Simulation summary

| crystal | symmetry | system | functional | remark | ω_max(Γ) [cm^-1] | observed |
|---|---|---|---|---|---|---|
| BN | Fmm2 | +1.8% shear strain between [001] and [010] | r2SCAN+rVV10 | without LO-TO splitting | 1373 | unstrained BN (hexagonal, P63/mmc): highest zone-centre phonon = 1370 cm⁻¹ (Lorentz oscillator parameters from literature infrared data) |
| GaPtHf | P6̄m2 | - | r2SCAN meta-GGA | without LO-TO splitting | 230 | - |
| Ga₂In₅As₃Sb₄ | R3m | - | PET-MAD-S 1.6 (machine-learned potential) | without LO-TO splitting | 245 | - |
| SnHg₂GeAs₄ | I4̄ | - | r2SCAN meta-GGA | without LO-TO splitting | 249 | - |
| SnMgPd | F4̄3m | - | DFT (PBEsol) | without LO-TO splitting | 229 | - |
| MgGeO₃ | P2₁/m | ε_biax = +3.6% in the (001) plane, all other strains zero | rVV10 | without LO-TO splitting | 762 | unstrained MgGeO3 (R-3): highest zone-centre phonon = 722 cm⁻¹ (powder, Raman and infrared spectroscopy) |
| GaInSb₂O₈ | P1̄ | - | r2SCAN meta-GGA | without LO-TO splitting | 788 | - |
| Au₂RbKCs₂P₂ | Pm | - | SevenNet-l3i5 (machine-learned potential) | without LO-TO splitting | 295 | - |
| Ga₃BP₄ | P4̄m2 | ε_biax = +2.25% in the (001) plane, all other strains zero | HSE06 hybrid DFT | without LO-TO splitting | 637 | - |
| In2Ga2P3As | R3m | - | GFN1-xTB (tight binding) | without LO-TO splitting | 359 | - |
| β-AlNi | - | uniaxial [110] strain of +1% | EAM (force field) | without LO-TO splitting | 326 | - |
| KCsS | P4₂/mmc | - | GAM | without LO-TO splitting | 166 | - |